Computed values

1. ZrCdIn2 (P4/mmm, No. 123): HSE06 elastic constant C33 157.3 GPa, elastic constant C44 45.97 GPa, Poisson's ratio (Hill average) 0.264, longitudinal speed of sound in a polycrystal 4.266 km/s, transverse speed of sound in a polycrystal 2.416 km/s, elastic Debye temperature 287.4 K
2. Hf2TaNbGe2 (Immm, No. 71): PBEsol elastic Debye temperature 300.2 K
3. Hf3S5Te (R3, No. 146): r2SCAN+D3(BJ) formation energy -1.73 eV per atom
4. Ti3Al (Pm-3m), on the lattice of Ti3In: r2SCAN theoretical band gap 0.00 eV; vs expt.: unstrained Ti3Al (P63/mmc): band gap 0 eV (metallic, no gap)
5. monoclinic Cu2GeS3 (Cc, No. 9), -1.5% biaxial strain in the (001) plane: HSE06 theoretical band gap 1.37 eV; vs expt.: unstrained Cu2GeS3 (Cc): band gap 1.65 eV (powder, 295 K, quantum-efficiency edge)
6. Cu2Co (P-3m1, No. 164): HSE12 (remark: doubtful) lowest optical phonon at the zone centre (negative if imaginary) 65.43 cm⁻¹
7. MgPbZnSe3 (P3m1, No. 156), on the lattice of MgHgZnSe3: r2SCAN lowest optical phonon at the zone centre (negative if imaginary) -25.74 cm⁻¹
8. C15 Laves phase BaPd2: r2SCAN density of states within about 0.2 eV of the Fermi level 0.257 states/eV per atom, Drude plasma energy (mean over directions) 1.970 eV, resistivity times mean free path, ρλ (mean over directions) 56.78 10⁻¹⁶ Ω m²
9. Ca2HgI4 (R-3m): rVV10 hole mass (harmonic mean over directions) 0.618 m_e, shear modulus (Hill average) 7.38 GPa, Young's modulus (Hill average) 18.86 GPa, elastic constant C11 28.51 GPa, elastic constant C12 8.33 GPa
10. clausthalite (PbSe), -1.2% biaxial strain in the (110) plane: PBEsol energy relative to the unstrained cell 2.707 meV/atom, mean in-plane stress, positive in tension -1.269 GPa
11. RbAgAlF6 (C2, No. 5): HSE06 volume 17.4 Å³ per atom
12. FeAl2Si (P63/mmc): HSE06 (remark: without LO-TO splitting) highest zone-center phonon 422 cm⁻¹
13. MnAsS4 (C2/m, No. 12): HSE06 density of states within about 0.2 eV of the Fermi level 0.138 states/eV per atom, spin polarisation near the Fermi level -20.71 %, largest spin moment on one atom 3.172 μB
14. Pt3Se4Te2 (P-3m1): r2SCAN+rVV10 formation energy -0.41 eV per atom
15. Ba3CaFe2O9 (P-3m1, No. 164): PBEsol+DMFT (remark: not the ground state) largest lasting moment of a d shell in the paramagnet 2.904 μB, largest instantaneous moment of a d shell 3.167 μB
16. Au2In3Sn (R3m, No. 160): PBEsol formation energy -0.23 eV per atom
17. Ni7Al (I4/mmm, No. 139), +1.5% biaxial strain in the (100) plane: PET-OMat-S (machine-learned potential) (remark: without LO-TO splitting) highest zone-center phonon 330 cm⁻¹
18. ZrMo2SiC4 (P3m1), +0.5% biaxial strain in the (10-10) plane: r2SCAN volume 13.0 Å³ per atom
19. LiYNiSi (F-43m, No. 216): LDA theoretical band gap 0.72 eV
20. NiNb2O6 (C2/m, No. 12): r2SCAN (remark: without LO-TO splitting) highest zone-center phonon 853 cm⁻¹; vs expt.: NiNb2O6 (columbite, orthorhombic, Pbcn): highest zone-centre phonon 882 cm⁻¹ (powder, 300 K, micro-Raman)
21. Cd3Pt4Al (I4/mmm): PET-OMAD-S (machine-learned potential) bulk modulus 165 GPa
22. Ca3Ga2Sb4 (C2/c, No. 15): r2SCAN+SOC formation energy -0.78 eV per atom
23. Cd2Mg2STe3 (Amm2, No. 38): r2SCAN hole mass (harmonic mean over directions) 0.360 m_e, highest zone-centre vibration of the computed cell 285.5 cm⁻¹
24. ScAsS3 (R3c, No. 161): PET-OMat-S (machine-learned potential) formation energy -0.96 eV per atom
25. TaSiC2 (P63mc, No. 186): r2SCAN density of states within about 0.2 eV of the Fermi level 0.332 states/eV per atom
26. MnCoZn4 (P4/mmm, No. 123), -1% uniaxial strain along [100]: PBEsol density of states within about 0.2 eV of the Fermi level 0.574 states/eV per atom, spin polarisation near the Fermi level -13.20 %, largest spin moment on one atom 2.635 μB, energy relative to the unstrained cell 0.390 meV/atom, uniaxial stress, positive in tension -0.817 GPa
27. w-AlN: PBEsol shear modulus (Hill average) 119.3 GPa, Young's modulus (Hill average) 299.0 GPa, elastic constant C11 379.9 GPa, elastic constant C12 137.2 GPa, elastic constant C13 107.2 GPa; vs expt.: shear modulus 130 GPa (polycrystal, ultrasonic), Young's modulus 340 GPa (ceramic, 98% AlN), C11 410 GPa (wurtzite, 300 K), C12 149 GPa (wurtzite, 298 K), C13 99 GPa
28. MoAs2 (C2/m, No. 12), -0.8% biaxial strain in the (001) plane: HSE06 density of states within about 0.2 eV of the Fermi level 0.151 states/eV per atom, energy relative to the unstrained cell 2.325 meV/atom, mean in-plane stress, positive in tension -2.888 GPa
29. K2N3Br (P4/mbm, No. 127): r2SCAN electron effective mass 0.75 electron masses
30. ordered Cs0.6Li0.4Cl (Imm2, No. 44): PET-OMAD-S (machine-learned potential) volume 28.1 Å³ per atom
31. Sn2As2Te5 (P-3m1), +2% biaxial strain in the (0001) plane, other dimensions held: HSE06 theoretical smallest direct gap 0.331 eV
32. Co4HfNbSi4 (Cmmm, No. 65), +2.4% uniaxial strain along [100], other dimensions held: HSE06 theoretical band gap 0.00 eV